* Na2PdIBr6 (P1): hybrid DFT (HSE06) calculated Eg^dir 1.46 eV
* rhombohedral InRuF6 (R-3): hybrid DFT (HSE06) calculated Eg^dir 2.79 eV
* orthorhombic InSiP3 (Pnma): hybrid DFT (HSE06) calculated Eg^dir 0.95 eV, calculated Eg (with SOC) 0.50 eV
* trigonal KLiNpF6 (P-31c): hybrid DFT (HSE06) calculated Eg^dir 4.21 eV
* hexagonal Sr4Mg3F14 (P-62m): hybrid DFT (HSE06) calculated Eg^dir 9.26 eV, calculated Eg (with SOC) 9.23 eV
* monoclinic CsRh5S8 (C2/m): DFT (r2SCAN) calculated Eg^dir 1.00 eV
* tetragonal RaEuCl4 (P4/mmm): hybrid DFT (HSE06) calculated Eg^dir 3.55 eV, calculated Eg (with SOC) 3.21 eV
* orthorhombic Li2VF4 (Imma): hybrid DFT (HSE06) calculated Eg^dir 4.56 eV
* orthorhombic ScCrO2Cl2 (Pmm2): hybrid DFT (HSE06) calculated Eg^dir 3.74 eV
* triclinic AsS5Cl (P1): hybrid DFT (HSE06) calculated Eg^dir 3.20 eV, calculated Eg (with SOC) 2.92 eV
* monoclinic LiYbW2O8 (P2/c): DFT (r2SCAN) calculated Eg^dir 1.02 eV, calculated Eg (with SOC) 0.84 eV
* monoclinic CsAgMgBr4 (P21/m): hybrid DFT (HSE06) calculated Eg^dir 4.00 eV, calculated Eg (with SOC) 3.96 eV
* triclinic Zn2P2O7 (P-1): DFT (r2SCAN) calculated Eg^dir 5.16 eV
* TlInS (P21/m): hybrid DFT (HSE06) calculated Eg^dir 0.47 eV, calculated Eg (with SOC) 0.18 eV, calculated SOC-corrected minimum direct gap 0.46 eV
* triclinic Li2AgUCl8 (P-1): hybrid DFT (HSE06) calculated Eg^dir 2.19 eV
* Ca2ZnWN4 (Pmn21): hybrid DFT (HSE06) calculated Eg^dir 3.51 eV, calculated Eg (with SOC) 3.38 eV, calculated SOC-corrected minimum direct gap 3.50 eV
* monoclinic Ba3WO6 (C2/m): hybrid DFT (HSE06) calculated Eg^dir 4.44 eV, calculated Eg (with SOC) 4.02 eV, calculated SOC-corrected minimum direct gap 4.42 eV
* monoclinic Mn3Am2Sb4S12 (C2/m): hybrid DFT (HSE06) calculated Eg^dir 0.54 eV
* CdZnSe2 (R3m): GW (G0W0@r2SCAN) calculated Eg^dir 2.00 eV, Z_VBM 0.77, quasiparticle weight at the conduction band minimum 0.80, calculated Eg (with SOC) 1.88 eV, calculated SOC-corrected minimum direct gap 1.88 eV [experimental value: CdZnSe2 (alloy, F-43m): band gap 2.1 eV (experimental value quoted from Adachi's 2009 compilation)]
* triclinic C30H26Co3O16 (P-1): hybrid DFT (HSE06) calculated Eg^dir 2.95 eV
* triclinic Mg(VO)4(PO4)4 (P1): hybrid DFT (HSE06) calculated Eg^dir 2.29 eV
* monoclinic Sr8PtSi2O14 (C2): hybrid DFT (HSE06) calculated Eg^dir 4.09 eV, calculated Eg (with SOC) 3.95 eV, calculated SOC-corrected minimum direct gap 4.01 eV
* monoclinic Ca2Ag2BiSb (Pm): hybrid DFT (HSE06) calculated Eg^dir 0.16 eV, calculated Eg (with SOC) 0.00 eV
* monoclinic Na3Ca2USe6 (C2/m): hybrid DFT (HSE06) calculated Eg^dir 2.41 eV
* monoclinic La2Cl3 (C2/m): hybrid DFT (HSE06) calculated Eg^dir 0.93 eV, calculated Eg (with SOC) 0.80 eV
* monoclinic Fr2Zn3I8 (Cm): r2SCAN+rVV10 calculated Eg^dir 3.25 eV, calculated Eg (with SOC) 2.95 eV, calculated SOC-corrected minimum direct gap 2.95 eV
* monoclinic ordered Cd0.5Zn0.5Te0.25Se0.75 (C2): hybrid DFT (HSE06) calculated Eg^dir 1.78 eV, calculated Eg (with SOC) 1.61 eV, calculated SOC-corrected minimum direct gap 1.61 eV
* orthorhombic CaSiO3 (Imma): hybrid DFT (HSE06) calculated Eg^dir 5.99 eV, calculated Eg (with SOC) 5.99 eV
* orthorhombic V2O5 (Fdd2): DFT (r2SCAN) calculated Eg^dir 3.21 eV [experimental value: V2O5 (Pmmn): smallest direct gap 2.3 eV (powder, diffuse reflectance)]
* orthorhombic ordered Ga0.25Al0.75N (Pmn21): GW (G0W0@r2SCAN) calculated Eg^dir 5.59 eV, Z_VBM 0.80, quasiparticle weight at the conduction band minimum 0.83, calculated Eg (with SOC) 5.59 eV, calculated SOC-corrected minimum direct gap 5.59 eV [experimental value: Ga0.25Al0.75N (alloy, wurtzite, P63mc): band gap 5.25 eV (film, 300 K, deep-UV photoluminescence); Ga0.25Al0.75N (alloy, P63mc): band gap 5.2 eV (film, doped, 295 K, photoluminescence)]
* trigonal Li2RaMg(PO4)2 (P-3): hybrid DFT (HSE06) calculated Eg^dir 7.27 eV, calculated Eg (with SOC) 7.09 eV, calculated SOC-corrected minimum direct gap 7.22 eV
* orthorhombic C12H8CdN10S2 (Aea2): hybrid DFT (HSE06) calculated Eg^dir 3.32 eV, calculated Eg (with SOC) 3.24 eV